Calculated properties

| crystal | symmetry | system | functional | remark | result | lab value |
|---|---|---|---|---|---|---|
| Rh8V | I4/mmm | - | PBEsol | - | K_0 289 GPa | - |
| Li3RhLa4 | Pmm2 | - | PET-MAD-S 1.6 (machine-learned potential) | doubtful: it relaxed to a cell whose proportions differ from the given one's by over 8% | atomic volume 27.3 A^3/atom | - |
| GaAlS2Te | Imm2 | - | PBEsol | - | energy relative to the ordered Pmm2 structure 0.178 meV/atom | - |
| PtMo3S7Te | Pm | under uniaxial strain of -1.2% in the [100] direction | GFN1-xTB (tight binding) | doubtful: it relaxed to a cell whose proportions differ from the given one's by over 8% | atomic volume 18.6 A^3/atom | - |
| In3Cu2Ag4Au3 | P3m1 | - | PET-MAD-S 1.6 (machine-learned potential) | - | heat of formation 0.06 eV/atom | - |
| GaCu2CoSc4 | R-3m | biaxially strained by -1.2% in the (10-10) plane | r2SCAN | - | density of states N(E) averaged over approximately E_F ± 0.2 eV 0.582 states/eV per atom; E(ε) − E(0) 2.615 meV/atom; average in-plane stress (tensile positive) -2.080 GPa | - |
| In5BP6 | C2/m | - | AM05 | - | density of states N(E) averaged over approximately E_F ± 0.4 eV 0.340 states/eV per atom | - |
| LiKSeO4 | Imm2 | Imm2 ordered phase | MACE-MPA-0 (machine-learned potential) | - | maximum phonon frequency at Γ (simulation cell) 928.8 1/cm; energy relative to the ordered F-43m structure 196.8 meV/atom | - |
| MoLi2Se4 | Fd-3m | - | evGW0@r2SCAN | - | calculated energy gap 1.40 eV | - |
| Sn2SeTe | - | two-dimensional structure, +1.2% equibiaxial in-plane strain | PBEsol | doubtful: the gap is so narrow that the bands may be inverted | directionally averaged hole effective mass (harmonic mean) 0.084 m0 | - |
| Rb2TeBr2Cl2I2 | C2/m | ε = -4.5% along [010], all other strain components zero | GW (G0W0 from PBEsol) | - | calculated energy gap 3.06 eV | - |
| Ti2YAs3 | I4/mmm | - | PBEsol | - | heat of formation -1.00 eV/atom | - |
| PtMn5 | P-62m | lattice fixed to that of Mn5Ni | SevenNet-l3i5 (machine-learned potential) | - | K_0 443 GPa | - |
| K4OBr2 | I4/mmm | +3% uniaxial strain along [110], other dimensions held | PBEsol | - | E(ε) − E(0) 2.138 meV/atom; uniaxial tensile stress (negative in compression) 0.783 GPa | - |
| Y4HfRh5 | P4/mmm | +1% uniaxial strain along [001] | r2SCAN | - | average transverse strain -0.275 % | - |
| KRb3Li4Te4 | I4mm | -0.5% biaxial strain in the (001) plane | PBEsol | - | calculated lowest direct band-gap energy E_dir 2.358 eV | - |
| CdCu2GeTe4 | I-4 | biaxially strained by -4.5% in the (001) plane | PBEsol | - | E(ε) − E(0) 24.39 meV/atom; average in-plane stress (tensile positive) -3.118 GPa | - |
| K2RbAgCl4 | P2/m | - | PBEsol | - | polycrystalline shear wave velocity 1.600 km s⁻¹; Debye temperature derived from elastic moduli 171.7 K | - |
| C4H5NO4Se | P-1 | lattice fixed to that of C4H5NO4S | DD-RSH-CAM | - | calculated energy gap 5.74 eV | - |
| NbTaTe | P4mm | - | HSE06+D3(BJ) | - | C33 120.2 GPa; C44 31.81 GPa; Poisson's ratio ν_H in the Hill approximation 0.294 | - |
| Nb3Si5C8 | P3m1 | external pressure of 3 GPa | LAK | - | density of states N(E) averaged over approximately E_F ± 0.4 eV 0.314 states/eV per atom | - |
| BiO2 | C2/c | - | HSE06 | - | shortest Bi–X distance (X in the first shell) 2.081 Å; longest center-to-vertex distance in the Bi coordination polyhedron 2.316 Å | - |
| Au2HgSiSeTe3 | P1 | - | EV93 | - | calculated lowest direct band-gap energy E_dir 0.407 eV | - |
| Ni3CoTaZr | Cm | ordered, space group Cm, 33% unlike pairs | SevenNet-0 (machine-learned potential) | - | energy relative to the ordered R3m structure -8.472 meV/atom | - |
| CuAuBrI | P3m1 | - | PET-OMat-S (machine-learned potential) | - | softest optical mode frequency at q = 0 (negative if unstable) -28.59 1/cm | - |
| La5Se4S | I4/mmm | - | PBEsol | - | atomic volume 26.7 A^3/atom | - |
| In5RuU | P4/mmm | - | HSE06 | not the ground state | calculated energy gap 0.00 eV | - |
| B19 IrW | Pmma | - | CHGNet 0.3.0 (machine-learned potential) | - | atomic volume 15.2 A^3/atom | volume 14.78 Å³/atom (diffraction) |
| KRbTe5 | Cm | - | r2SCAN | doubtful | relative permittivity ε_r (electronic contribution, averaged over directions) 11.66; long-wavelength index of refraction (isotropic average) 3.415 | - |
| CuSr2O2Cl2 | I4/mmm | lattice fixed to that of Ca2CuO2Cl2 | PBEsol | - | density of states N(E) averaged over approximately E_F ± 0.2 eV 0.112 states/eV per atom | - |
| Li2Si3O7 | Pbcm | ε = +1.6% along [100], all other strain components zero | DD-r2SCANH | - | calculated energy gap 9.79 eV | - |
| Zn2Ba2Se3S | C2/m | - | PET-OMat-S+D3(BJ) (machine-learned potential) | - | polycrystalline shear wave velocity 1.765 km s⁻¹; Debye temperature derived from elastic moduli 180.9 K | - |